Computed values

compound & symmetry & system & functional & result & experiment \\
\hline
IrRuScTi & #216 & - & r2SCAN, with independent particles & film extinction coefficient at 365 nm 3.16; thin-film refractive index (n) at λ = 365 nm 3.60 & - \\
2H-AlCuO2 & #194 & temperature: 300, grain: 20 & hybrid DFT (HSE06) & HSE06 κ_ph(300 K) along the crystallographic c axis from the Peierls–Boltzmann equation 79.46 W/m-K & AlCuO2 (delafossite, R-3m): thermal conductivity = 3.5 W/(m K) (298 K) \\
Ba4Bi3KO & #140 & - & DFT (r2SCAN) & modulus of rigidity 17 GPa; E-modulus 42 GPa & - \\
B2O3 & #63 & - & derived from HSE06 and from r2SCAN's bands fitted to HSE06's (with spin-orbit coupling) & calculated band gap in the presence of spin-orbit coupling 7.33 eV & B2O3 (amorphous): optical gap = 7.2 eV \\
Cd2Se3S & P21 & (010) surface & r2SCAN+rVV10 & γ_surf 0.45 J m-2 & - \\
AgGeO5Ta & #15 & - & DFT (r2SCAN) & mass density 6.97 g/cc; formation energy with respect to competing phases 9 meV atom⁻¹; atomisation energy per atom 5.68 eV/atom & - \\
BBeSc2Se & #187 & - & DFT (r2SCAN) & V/N 15.1 Å3/atom & - \\
AgBS2 & #122 & - & ensemble Monte Carlo (on r2SCAN's valleys corrected by HSE06) & relative decrease in electron velocity between the peak-velocity field and twice that field 24 %; peak drift velocity v_p of electrons 1.67 10⁷ cm/s; electric field to reach 90% of the maximum electron drift velocity 59 kV/cm; Monte Carlo electron mobility along the field 420 cm²/Vs; electric field at peak electron drift velocity 83 kV/cm; average electron energy at 100 kV/cm 0.330 eV & - \\
O5V2 & #85 & temperature: 900, bands: hse06, carriers: electrons, doping: 19 & perturbation theory (r2SCAN) & high-frequency dielectric constant ε_∞ used in the AMSET calculation 5.6 & - \\
Bi3Br2PTe2 & #160 & - & rev-vdW-DF2 & heat of formation -0.33 eV/atom & - \\
Rb4RuF6 & R-3c & - & DFT (r2SCAN) & modulus of rigidity 17 GPa; E-modulus 43 GPa & - \\
Cd9HfNb8 & #38 & - & DFT (r2SCAN) & mass density 8.88 g/cc; formation energy with respect to competing phases 61 meV atom⁻¹; atomisation energy per atom 3.70 eV/atom; DOS at the Fermi level 0.82 per eV per atom & - \\
B3O6Sm & #29 & - & DFT (r2SCAN) & bulk modulus B_0 157 GPa & - \\
MoO6Y2 & #68 & - & hybrid DFT (HSE06) & V/N 12.9 Å3/atom & MoO6Y2 (C2/c): volume = 12.70 Å³/atom (diffraction) \\
C2N2Ta3Ti & #166 & - & DFT (r2SCAN) & modulus of rigidity 201 GPa; E-modulus 499 GPa & - \\
LaCu2CmO4 & #166 & - & r2SCAN+U & V/N 17.5 Å3/atom & - \\
BaBi2Li2Na2(0001) & #166 & - & r2SCAN+rVV10 & γ_surf 0.32 J m-2 & - \\
GeHf2N4(100) & #227 & - & DFT (r2SCAN) & vacuum work function 4.87 eV & - \\
Au2MgO4 & #88 & - & DFT (r2SCAN) & heat of formation -0.97 eV/atom & - \\
Mg8O24V6Zn & #82 & - & hybrid DFT (HSE06) & calculated min. direct gap 4.88 eV; mass density 3.54 g/cc; formation energy with respect to competing phases 15 meV atom⁻¹ & - \\
Hf2Mn3Ir & R-3m & - & DFT (r2SCAN) & chroma √(a*² + b*²) 2; L* colour parameter 78; color coordinate a* 0.00; CIE 1976 colour parameter b* 2; smallest principal plasma frequency ħω_p 1.67 eV; intermediate-to-maximum principal plasma frequency ratio 0.85 & - \\
AlMo2Nb & #40 & - & DFT (r2SCAN) & bulk modulus B_0 212 GPa & - \\
Ni3V2O8 & Cmce & (130) surface & r2SCAN+U & γ_surf 1.14 J m-2 & - \\
ordered K0.875Na0.125NbO2F2 & #1 & - & r2SCANh & magnetic moment per atom 0.00 μB per atom & - \\
HfO8S2 & #164 & - & hybrid DFT (HSE06) & calculated bandgap energy 6.18 eV & - \\
CaO5Ti2(001) & #63 & - & DFT (r2SCAN) & γ_surf 0.92 J m-2 & - \\
As2CaO6(10-13) & #193 & - & DFT (r2SCAN) & γ_surf 1.00 J m-2 & - \\
Al2NY6 & #225 & - & DFT (r2SCAN) & modulus of rigidity 45 GPa; E-modulus 109 GPa & - \\
CaO4Rh2 & #227 & temperature: 300 & Boltzmann equation in PET-MAD, on a structure that the potential relaxed and DFT didn't & mean lattice thermal conductivity κ_L at 300 K (BTE, machine learning potential) 17.95 W/m-K; lattice thermal conductivity along the most conductive direction at 300 K from the Boltzmann transport equation with a machine-learned potential 17.95 W/m-K; lattice thermal conductivity along the least conductive direction at 300 K (BTE, machine-learned potential) 17.95 W/m-K; lattice thermal conductivity anisotropy ratio κ_max/κ_min at 300 K (BTE, machine-learned potential) 1.00; mean phonon thermal conductivity κ_ph at 300 K for isotopically pure material (Boltzmann transport, machine-learned force field) 18.07 W/m-K; MLIP-BTE average phonon linewidth normalized by frequency at 300 K 0.74 % & - \\
CoSb2-type P2Rh & - & - & hybrid DFT (HSE06) & calculated bandgap energy 0.82 eV & optical gap = 1.0 eV (300 K, direct, approximate) \\
F6MgPd & #201 & - & DFT (LDA) & modulus of rigidity 29 GPa; E-modulus 74 GPa & - \\
RbRhTe2 & #164 & - & hybrid DFT (HSE06) & calculated bandgap energy 0.98 eV & - \\